Computed values

Q: What does DFT (PBE) give for Ta2YNaN4 (space group P2/m, monoclinic)?
A: The magnetization M is 0.00 μB/atom.

Q: What does r2SCAN meta-GGA give for orthorhombic Ba2SiO4?
A: The ΔE_f is -3.26 eV per atom.
In the lab, Ba2SiO4 (Pnma) shows a formation enthalpy of -2297 kJ/mol, or -3.401 eV/atom (298 K, calorimetry).

Task: estimate the r2SCAN meta-GGA result for half-Heusler BiAuCa.
Answer: mass density 8.99 g/cm3, signed distance to the hull of all other phases (positive above) -102 meV atom⁻¹, atomisation energy per atom 3.41 eV per atom and DOS(E_F) 0.09 per eV per atom

Task: estimate the r2SCAN+rVV10 result for the (001) surface of Ca4Y6Pt7Si3 (space group Amm2).
Answer: surface energy σ 0.82 J m-2